{"formula": "ε-Ti2N", "sg": "P42/mnm", "case": "-0.8% biaxial strain in the (001) plane", "xc": "rSCAN", "density of states within about 0.2 eV of the Fermi level [states/eV per atom]": 0.459}
{"formula": "Ga3AlP3As", "sg": "Cm, #8", "case": "uniaxially strained by +3% along [010], zero transverse strain", "xc": "r²SCAN+rVV10", "electron effective mass [electron masses]": 0.40}
{"formula": "InSc2AlO6", "sg": "R3, #146", "case": "under biaxial strain of +1.5% in the (0001) plane", "xc": "PBEsol", "remark": "doubtful: it includes the strain energy of another functional's geometry", "energy relative to the unstrained cell [meV/atom]": -1.363}
{"formula": "CoNi2Ge6", "sg": "I4/mmm, #139", "xc": "MS2", "density of states within about 0.2 eV of the Fermi level [states/eV per atom]": 0.297}
{"formula": "Mg3SiSe", "sg": "P3m1", "xc": "PBEsol", "density of states within about 0.2 eV of the Fermi level [states/eV per atom]": 0.050}
{"formula": "ZrPt6Si6", "sg": "P6/mmm, #191", "case": "external pressure of 10 GPa", "xc": "PBEsol", "lattice constant a [Å]": 5.351, "lattice constant c [Å]": 7.661, "density [g/cm³]": 12.50, "mean distance to the nearest neighbour [Å]": 2.458, "mean distance from the Zr site to its 2 nearest neighbours [Å]": 2.645}
{"formula": "MgZn2O3", "sg": "P3m1", "case": "-4.5% biaxial strain in the (10-10) plane, other dimensions held", "lab value": "MgZn2O3 (alloy, P63mc): band gap = 3.99 eV (film, optical transmission)", "xc": "HSE06@PBE", "computed band gap [eV]": 3.1}
{"formula": "ZrHfMo4N6", "sg": "P-3m1, #164", "case": "uniaxial [0001] strain of -3%", "xc": "PET-MAD-S 1.6 (machine-learned potential)", "volume [Å³ per atom]": 11}
{"formula": "B2 YRh", "sg": "Pm-3m", "case": "at 4 GPa", "lab value": "YRh (Pm-3m) at ambient pressure: volume = 19.77 Å³/atom (diffraction)", "xc": "PBEsol", "volume [Å³ per atom]": 19}
{"formula": "W2SSe3", "case": "2D sheet", "xc": "LDA", "computed smallest direct gap [eV]": 1.673}
{"formula": "Ti3Nb2VN6", "sg": "Amm2, #38", "xc": "rev-vdW-DF2", "formation energy [eV per atom]": -1.6}
{"formula": "Ta2As3P", "sg": "Cm, #8", "case": "uniaxial [001] strain of +1%", "xc": "PET-OMat-S (machine-learned potential)", "lowest optical phonon at the zone centre (negative if imaginary) [cm⁻¹]": 121.4}
{"formula": "Ga2AsSb", "sg": "P3m1, #156", "xc": "SevenNet-0 (machine-learned potential)", "lowest optical phonon at the zone centre (negative if imaginary) [cm⁻¹]": 51.55}
{"formula": "Lu4IrAuAg2", "sg": "R-3m, #166", "case": "uniaxial [0001] strain of -3.6%", "xc": "PBEsol", "mean transverse strain [%]": 1.121}
{"formula": "WS (tungsten monosulfide)", "sg": "P-6m2, #187", "xc": "r2SCAN", "formation energy [eV per atom]": 0.2}
{"formula": "GeZn4O5", "sg": "R3m, #160", "xc": "PBE", "remark": "doubtful: the gap is so narrow that the bands may be inverted", "hole mass (harmonic mean over directions) [m_e]": 3.144}